Simulation summary

Compound, Space group, System, Theory, Result, expt.
NbOCl3·H2O, P21/c, -, r2SCAN meta-GGA, density 2.45 g/cm³; energy above competing phases 7 meV/atom; cohesive energy 4.20 eV/atom, -
N3TiV, Cc, -, r2SCAN meta-GGA, "electronic permittivity 8.39; lowest optical vibration at Γ 148 cm⁻¹; highest vibration at Γ, with the longitudinal shift 1037 cm⁻¹", -
(PCl4)(SeCl5), P4/nmm, -, r2SCAN+D4, density 2.43 g/cm³; energy above competing phases 18 meV/atom, -
S3TlV, Cmc21, -, r2SCAN+rVV10, calculated band gap 0.0 eV, -
CaIn2P2, P63/mmc, -, r2SCAN meta-GGA, "hole mass in the heaviest direction 0.78 mₑ; holes' distance to the next band at their edge 0.99 eV; electrons' least distance to the next band, among the states near their edge 0.16 eV; holes' least distance to the next band, among the states near their edge 0.89 eV; mean mass of the heavier carrier 0.29 mₑ", -
HK2NbO4, P1, -, r2SCAN meta-GGA, density 3.65 g/cm³; energy above competing phases 6 meV/atom; cohesive energy 5.00 eV/atom, -
Au3GeTl, Amm2, -, r2SCAN meta-GGA, volume 22 Å³ per atom, -
Hg2Mg, I4/mmm, -, GGA-PBE, magnetic moment 0.0 μB per atom, -
NSbTh, I4/mmm, -, r2SCAN meta-GGA, volume 24 Å³ per atom, -
CaRhSn2, Cmcm, -, PBEsol with the coupling to phonons, Sommerfeld coefficient γ 4.51 mJ/(mol K²), -
GeNSr2Zn, P21/m, -, r2SCAN+rVV10, largest atomic moment 0.05 μB; magnetisation 0.02 T; size of the spin polarisation at Fermi level 52 %, -
Cl4I2Rb2Te, C2/m, -, r2SCAN+rVV10, magnetic moment 0.0 μB per atom, -
N5Zr4, C2/m, -, r2SCAN+rVV10, formation energy -1.9 eV per atom, -
CoH6La, R-3m, -, r2SCAN meta-GGA, calculated band gap 1.9 eV, -
As4BaO6S, P6/mmm, -, rev-vdW-DF2, magnetic moment 0.0 μB per atom, -
iridium(III) bromide, C2/m, -, r2SCAN meta-GGA, electronic permittivity 5.47, -
half-Heusler BiRhZr, -, -, HSE06 hybrid DFT, calculated least direct gap 1.79 eV, -
Sr3YS4, R-3m, -, r2SCAN meta-GGA, magnetic moment 0.0 μB per atom, -
lithium orthoniobate, Pmmn, -, HSE06 hybrid DFT, formation energy -2.5 eV per atom, -
MgNNa, P4/nmm, -, optB86b-vdW, density 2.46 g/cm³, -
AuScSi, P63mc, -, r2SCAN meta-GGA, volume 18 Å³ per atom, AuScSi (P-6m2): volume 17.42 Å³/atom (diffraction)
CuFe3Pt2, Cmmm, -, r2SCAN+rVV10, volume 13 Å³ per atom, -
BiAlTeO6, P-31c, -, "a calculation of effective masses (r2SCAN on HSE06's structure, without spin-orbit coupling)", "hole mass in the lightest direction 0.46 mₑ; hole mass in the heaviest direction 0.84 mₑ; holes' distance to the next band at their edge 1.33 eV; electrons' least distance to the next band, among the states near their edge 0.91 eV; holes' least distance to the next band, among the states near their edge 1.12 eV; distance from the electrons' edge to the other spin's 0.00 eV", -
SbOBr, P21, -, r2SCAN+D4, "highest vibration at Γ, without the longitudinal shift 632 cm⁻¹; frequency of the strongest Raman line 162 cm⁻¹; scattering efficiency of the strongest Raman line above 50 cm⁻¹ 1942.5 10⁻⁹ per cm and steradian; scattering efficiency of all the Raman lines above 50 cm⁻¹, longitudinal ones aside 5552.3 10⁻⁹ per cm and steradian; share of the strongest Raman line in the area of all above 50 cm⁻¹, longitudinal ones aside 35 %", -
I3InTl2, Cmmm, -, r2SCAN+rVV10, density 6.35 g/cm³; energy above competing phases 35 meV/atom; cohesive energy 2.57 eV/atom, -
potassium thiocyanate, Pbcm, -, HSE06 hybrid DFT, calculated least direct gap 5.35 eV, -
AsCsSr, Pnma, -, "a calculation of effective masses (r2SCAN on HSE06+D3's structure, without spin-orbit coupling)", "hole mass in the lightest direction 2.05 mₑ; hole mass in the heaviest direction 4.53 mₑ; holes' distance to the next band at their edge 0.04 eV; electrons' least distance to the next band, among the states near their edge 0.23 eV; holes' least distance to the next band, among the states near their edge 0.00 eV", -
Al3Ba4KSbZn2, P-6m2, -, r2SCAN meta-GGA, resistivity at 300 K of a square wire 8 nm wide in r2SCAN 50.3 μΩ cm, -
BiCsPd, Cmcm, NSP calculation, r2SCAN+rVV10, density 7.88 g/cm³; cohesive energy 3.00 eV/atom; states at Fermi level 0.025 per eV per atom, -
antiperovskite Mn3ZnN, Pm-3m, -, r2SCAN meta-GGA, density 6.59 g/cm³, -
bismuth selenide, Cm, -, r2SCAN meta-GGA, electronic permittivity 20.34, "Bi2Se3 (phase not stated): electronic permittivity 29 (in the basal plane, 15 K, infrared reflectance)"
CdPbYb, P-6m2, -, BEEF-vdW, density 9.34 g/cm³; states at Fermi level 0.65 per eV per atom, -